First-principles data

We ran DFT (PBEsol) on Sc4N2SbTe (P-6m2) and found that its compression modulus is 119 GPa.
We ran HISS on SrSe$_4$ (C2/c) (remark: doubtful: this method may have relaxed the cell to another structure than the given one) and found that its computed bandgap energy is 2.13 eV.
We ran DFT (PBEsol) on Li2CdSiSeS2Te (P1) and found that its harmonic mean of the directional hole effective masses is 0.937 m0, its G$_{VRH}$ is 15.76 GPa, its VRH-averaged elastic modulus E is 41.67 GPa, its highest Γ-point phonon frequency of the simulation cell is 506.7 cm-1, its energy of mixing ΔE$_{mix}$ (reference states: Li$_2$CdSiSe$_3$Te and Li$_2$CdSiS$_3$Te, both in space group Cm) is -3.226 meV/atom and its VRH Poisson's ratio is 0.322.
We ran hybrid DFT (HSE06) on Ru$_4$Al$_3$Ge (Im$\bar{3}$m) (remark: doubtful: it includes the strain energy of another functional's geometry) and found that its formation energy per atom is -0.79 eV atom⁻¹.
We ran PBEsol+SOC on TaRuO$_4$ (Cmmm) and found that its net magnetic moment μ is 0.14 μB per atom.
We ran DFT (PBEsol) on Hf2SeS (Imma) and found that its compression modulus is 121 GPa.
We ran r2SCAN+SOC on PdSnIn$_2$ (Cmmm) and found that its formation energy per atom is -0.12 eV atom⁻¹.
When In$_2$Te (R$\bar{3}$m) (pressurized to 4 GPa) is calculated with hybrid DFT (HSE06), the computed bandgap energy is 0.00 eV.
We ran WC on In$_2$SbS (P4/mmm) and found that its average DOS within approximately ±0.2 eV of the Fermi level is 0.338 states/eV per atom.
When HfZrC (P3m1) is calculated with DFT (r2SCAN), the formation energy per atom is -0.75 eV atom⁻¹.
When Nb3Sb (Pm-3n) (at 8 GPa) is calculated with PBEsol+DMFT, the largest screened d-shell local moment in the paramagnetic phase is 0.058 μB, the maximum instantaneous local moment of a d shell is 1.732 μB and the mass enhancement m*/m is 1.100.
We ran r2SCAN+rVV10 on NiCu4 (I4/m) and found that its average DOS within approximately ±0.2 eV of the Fermi level is 0.405 states/eV per atom.
We ran optPBE-vdW on Ag2InAlS2Se2 (P1) and found that its computed bandgap energy is 0.74 eV.
When K$_2$CaH$_3$F (Immm) (biaxially strained by +1% in the (001) plane) is calculated with hybrid DFT (HSE06) (remark: without LO-TO splitting), the ω$_{max}$(Γ) is 1201 cm-1.
We ran HSE06+D3(BJ) on mercuric selenide (HgSe) (Pnma) (biaxially strained by -2.25% in the (100) plane) and found that its computed E$_g$ (direct) is 0.727 eV, its strain energy E$_s$ is 5.900 meV/atom and its avg. in-plane stress (+ = tension) is -1.576 GPa. In the lab, unstrained HgSe (F-43m) shows a band gap of 0.0 eV (zero-gap material).
We ran PET-OMAD-S (machine-learned potential) on CaMg$_2$La (Fm$\bar{3}$m) and found that its longitudinal wave speed c$_L$ in a polycrystal is 4.146 km s⁻¹, its S-wave velocity of the polycrystalline material is 2.380 km s⁻¹ and its Debye temperature from elastic constants is 253.0 K.
We ran DFT (r2SCAN) on Mg4CuSi (I422) and found that its average DOS within approximately ±0.2 eV of the Fermi level is 0.333 states/eV per atom, its directionally averaged bare plasma frequency is 5.533 eV, its intraband plasma energy for polarisation parallel to the basal plane is 5.253 eV, its intraband plasma frequency ω$_p$ (E ∥ c) is 6.055 eV, its orientation-averaged ρλ product is 13.72 10⁻¹⁶ Ω m² and its resistivity–mean free path product in the basal plane is 14.65 10⁻¹⁶ Ω m².
When In$_4$Al$_2$P$_3$As$_3$ (P3m1) (pressurized to 4 GPa) is calculated with DFT (r2SCAN) (remark: without LO-TO splitting), the ω$_{max}$(Γ) is 470 cm-1.
When boron nitride (BN) (Fmm2) (pressurized to 2 GPa) is calculated with G0W0+BSE, the binding energy E$_{bind}$ of the lowest momentum-direct exciton is 0.689 eV, the lowest dipole-allowed exciton energy is 5.848 eV and the n(589 nm) with excitonic effects is 2.132. Experiment gives BN (hBN, P63/mmc) at ambient pressure an exciton binding energy of 149 meV (single crystal, optical absorption and cathodoluminescence). Experiment gives BN (phase not stated) at ambient pressure a refractive index of 2.117 (at 589 nm, cation coordination 4, mean if anisotropic).
When Cd$_2$Zn$_3$S$_2$Te$_3$ (R3m) is calculated with DFT (r2SCAN), the electron effective mass m* is 0.13 m0.
We ran DFT (PBEsol) on AuIn (P4/nmm) and found that its average DOS within approximately ±0.4 eV of the Fermi level is 0.288 states/eV per atom.
We ran DFT (r2SCAN) on FeNi5Te6 (R-3) (remark: doubtful) and found that its computed bandgap energy is 0.00 eV.
When ScB$_4$N$_5$ (I$\bar{4}$m2) is calculated with hybrid DFT (HSE06), the formation energy per atom is -0.94 eV atom⁻¹.
We ran GW (G₀W₀@HSE06) on calcium telluride (CaTe) (Pm$\bar{3}$m) and found that its computed bandgap energy is 0.92 eV. Experiment gives CaTe (Fm-3m) an optical gap of 4.1 eV.